First-principles data

Task: estimate the r²SCAN result for Sc<sub>2</sub>ZrTiN<sub>4</sub> in R-3m.
Answer: total magnetic moment per atom 0.00 μB/atom

Q: What does AMSET without the carriers' screening of phonons (r2SCAN's bands fitted to HSE06's, with spin-orbit coupling) give for ordered Cd<sub>0.125</sub>Zn<sub>0.875</sub>Se in F-43m?
A: The AMSET electron drift mobility at T = 900 K is 89 cm²/(V s), the maximum n-type power factor at 900 K (AMSET) is 5.0 μW/(cm K²), the AMSET thermopower at n = 10¹⁹ cm⁻³ and T = 900 K is -198 uV/K, the ZT at optimal n-type doping (T = 900 K, assumed κ<sub>L</sub>) is 0.35, the μ<sub>e</sub> (AMSET, 900 K, second-best axis) is 89 cm²/(V s) and the Fröhlich scattering rate for electrons in the pristine material at 900 K is 119.2 per ps.

Q: What does r²SCAN give for MgAu2O4 in C2/c?
A: The enthalpy of formation is -0.97 eV per atom.

Task: estimate the GLLB-SC result for Al2Ti2GeO9 in C2/c.
Answer: calculated E<sub>g</sub> (GLLB-SC) 5.01 eV

Q: What does r²SCAN give for MgPdCu3Bi in R3m?
A: The crystallographic density D<sub>x</sub> is 9.28 g/cm3, the ΔE vs. competing phases is 129 meV/atom, the E<sub>coh</sub> per atom is 3.41 eV per atom and the total density of states (TDOS) at E<sub>F</sub> is 0.196 per eV per atom.

Q: What does HSE06 give for monoclinic BaCO3 in P21/m?
A: The static dielectric constant is 7.9.
Measurements on BaCO3 (phase not stated) find a static permittivity of 8.53 (291 K, at 0.2 MHz).

Task: estimate the r2SCANh, of the electrons alone, at long wavelengths result for BaTi<sub>2</sub>SnO<sub>6</sub> in R3m.
Answer: refractive index anisotropy (Δn) 0.232 and n 2.378

Task: estimate the r²SCAN result for Y<sub>2</sub>CS(10-12) in P6<sub>3</sub>/mmc.
Answer: surface energy σ 1.34 J m⁻²

Task: estimate the r²SCAN result for Os2TiAl in P63/mmc.
Answer: enthalpy of formation -0.29 eV per atom

Q: What does HSE06 with independent particles give for BeS<sub>2</sub> in Pa-3 (wavelength: 589)?
A: The α<sub>HSE06</sub>(589 nm) is 0 per μm and the electronic contribution to the relative permittivity from HSE06 bands at the independent-particle level is 7.50.

Task: estimate the Boltzmann equation in r2SCAN+U, with Al's mass set to 52 result for AlCrO<sub>3</sub> in R3c (temperature: 600, mass of: Al, mass: 52.0) (remark: without scattering by spins).
Answer: b-axis lattice thermal conductivity κ<sub>l</sub> at T = 600 K from Boltzmann transport theory in r2SCAN+U, with one element assigned a different mass 12.36 W/(m K) and κ<sub>L</sub> along c at 600 K (r2SCAN+U BTE, modified mass for one element) 13.54 W/(m K)

Q: What does r2SCAN, for the best-conducting or the mean polarisation give for α-Ta<sub>5</sub>Si<sub>3</sub> (wavelength: 633, thickness: 10) (remark: above a zero of ε1 at 1.79 eV that is too damped to count)?
A: The first plasmon energy E<sub>p</sub> (best-conducting or mean polarisation) is 20.97 eV.

Task: estimate the r²SCAN result for Mg<sub>2</sub>CdV<sub>2</sub>O<sub>8</sub> in P2<sub>1</sub>/c.
Answer: aa component of the lattice thermal conductivity tensor at 300 K (BTE with r2SCAN force constants) 2.13 W/(m K), κ<sub>ph</sub>(300 K) parallel to b from the Peierls–Boltzmann equation at the r²SCAN level 2.10 W/(m K), phonon thermal conductivity along the c axis at 300 K from r2SCAN Boltzmann transport calculations 3.10 W/(m K), thermal-conductivity-weighted median phonon mean free path at 300 K from r2SCAN BTE calculations 26.5 nm, direction-averaged phonon thermal conductivity of the isotopically pure crystal at 300 K from the Boltzmann transport equation with r2SCAN 2.45 W/(m K) and r2SCAN BTE 4ph share of heat-carrying phonon scattering at T = 300 K 11.1 %

Q: What does HSEsol give for ZnGaAlSiAs4 in I-4?
A: The calculated energy gap is 1.71 eV.

Q: What does PBEsol give for Sc<sub>3</sub>SiSe<sub>2</sub> in Immm?
A: The resistivity of a square wire of width 8 nm at 300 K is 27.3 μΩ cm.

Task: estimate the r²SCAN result for Ni<sub>2</sub>RuAl<sub>3</sub> in P4/mmm.
Answer: mean atomic volume 12.3 A^3/atom

Task: estimate the r2SCAN with the coupling to phonons result for Pd<sub>3</sub>S in Cmcm (spin-orbit: if heavy).
Answer: r2SCAN electronic specific heat coefficient γ, including any spin-orbit correction 2.52 mJ/(mol K²)

Task: estimate the Meep, on r2SCAN result for Zr2TiO3 in P-62m (gap: HSE06, wavelength: 365, period: 100, width: 30, height: 150).
Answer: wire-grid polarization extinction ratio (PER) at 365 nm 26.3 dB and WGP transmittance T at λ = 365 nm 67 %

Task: estimate the r2SCAN, from the optical spectrum result for CuAl2S4 in Fd-3m.
Answer: Drude plasma energy ħω_p 2.60 eV

Task: estimate the PBEsol result for ReO2 in Pbcn.
Answer: compression modulus 303 GPa

Q: What does r²SCAN give for YInS<sub>2</sub> in R-3m?
A: The r2SCAN high-frequency relative permittivity is 7.65.

Q: What does r²SCAN give for the (110) surface of Ta4ZnGaC in F-43m?
A: The surface energy σ is 2.61 J m⁻².

Task: estimate the r2SCAN+rVV10, from the Fermi surface result for YGe<sub>2</sub>Si in Cmcm.
Answer: mean intraband plasma frequency 5.23 eV

Q: What does r2SCAN+rVV10 give for (SF<sub>3</sub>)(BF<sub>4</sub>) in P31c?
A: The mean atomic volume is 15.3 A^3/atom.
As measured, (SF3)(BF4) (Pnma) has a volume of 13.77 Å³/atom (diffraction).